First-principles data

Compound & Space group & Case & expt. & Theory & Result \\
\hline
rock-salt CaS & #225 & - & - & DFT (PBEsol) & hole effective mass m$_{h}$* harmonically averaged over directions 0.473 mₑ; G$_{VRH}$ 41.91 GPa; VRH Young's modulus 102.5 GPa; C$_{11}$ 138.9 GPa; C$_{12}$ 23.00 GPa \\
rock-salt PbSe & #225 & uniaxially strained by -1% along [001] & - & DFT (PBEsol) & E(ε) − E(0) 1.298 meV/atom; uniaxial normal stress (compression negative) -1.454 GPa \\
wurtzite ZnS & P63mc & +3% biaxial strain in the (0001) plane & unstrained ZnS (P63mc): volume 19.81 Å³/atom (diffraction) & PBEsol+D3(BJ) & V/N 19.5 Å³/atom \\
rock-salt HfC & Fm-3m & +4.5% shear strain between [001] and [110] & - & PET-MAD-S 1.6 (machine-learned potential) & frequency of the lowest Γ-point optical mode (negative values denote imaginary frequencies) 404.3 cm⁻¹ \\
CuAl3 & I4/mmm & - & - & DFT (PBEsol) & density of electronic states g(E) within roughly 0.2 eV on either side of the Fermi level 0.345 states/eV per atom; average v$_{F}$ 12.28 10⁵ m/s; unscreened plasma energy averaged over polarisation directions 10.44 eV; ab-plane unscreened plasma frequency 10.63 eV; ħω_p,c 10.04 eV; bulk resistivity × MFP, directional mean 6.152 10⁻¹⁶ Ω m² \\
MgMoN$_{2}$ & #194 & pressure: 16 GPa & - & HSE06@PBE & calculated band gap 1.50 eV \\
In2PSb & R-3m & - & - & DFT (PBEsol) & lattice constant a 3.937 Å; lattice constant c 21.27 Å; theoretical density 6.671 g/cm3; average nearest-neighbour interatomic distance 2.809 Å \\
B2 ScZn & Pm-3m & - & - & DFT (r2SCAN) & density of electronic states g(E) within roughly 0.4 eV on either side of the Fermi level 0.732 states/eV per atom \\